First-principles data

Formula & Symmetry & Case & Functional & Volume per atom [Å³/atom] & expt. \\
\hline
TlIn & #166 & - & PET-OMAD-S (machine-learned potential) & 27.1 & - \\
Sb4SSe2Te3 & Cm & -2% biaxial strain in the (001) plane & PBE+D3(BJ) & 27.6 & - \\
LiCaAlF6 & P-31m & - & GGA-PBEsol & 11.9 & LiCaAlF6 (P-31c): volume 11.57 Å³/atom (diffraction) \\
lutetium nickel borocarbide & #139 & -1.5% biaxial strain in the (001) plane & GGA-PBEsol & 10.1 & - \\